Simulation summary

formula & space group & theory & volume [Å³/atom] & observed \\
\hline
InBAl$_{2}$Sb$_{2}$P$_{2}$ & No. 25 & GGA-PBEsol & 23 & - \\
ordered Zn$_{0.25}$Cd$_{0.75}$O & No. 221 & GGA-PBE & 13 & - \\
ordered Si$_{0.5}$Ge$_{0.375}$Sn$_{0.125}$ & No. 8 & GGA-PBE & 23 & - \\
PtNi6 & C2/m & MEAM (force field) & 12 & - \\
CSi$_{3}$ & No. 156 & PET-OMat-S (machine-learned potential) & 15 & - \\
IrWO5 & Pm & PET-MAD-S 1.6 (machine-learned potential) & 13 & - \\
orthorhombic tridymite (silicon(IV) oxide) & No. 20 & GGA-PBE & 16 & volume 15.08 Å³/atom (diffraction) \\
Zn$_{2}$CdMgS$_{4}$ & No. 8 & PET-OMat-S (machine-learned potential) & 22 & - \\
cubic double perovskite strontium magnesium tungstate & - & r²SCAN & 12 & - \\
MoRu & Pm-3m & GGA-PBE & 15 & - \\
K$_{2}$ZrF$_{6}$ (dipotassium hexafluorozirconate) & No. 15 & SevenNet-l3i5 (machine-learned potential) & 15 & volume 14.49 Å³/atom (295 K, diffraction) \\
cubic cesium cadmium trichloride & - & revPBE+D3(BJ) & 30 & volume 28.12 Å³/atom (diffraction) \\
Al$_{2}$NP & No. 156 & GGA-PBEsol & 15 & - \\
AlYN$_{2}$ & No. 156 & SevenNet-0 (machine-learned potential) & 15 & - \\
pyrite-type palladium diantimonide & - & SevenNet-l3i5 (machine-learned potential) & 24 & volume 22.45 Å³/atom (diffraction) \\
Al3NAs2 & I-4m2 & GGA-PBE & 18 & - \\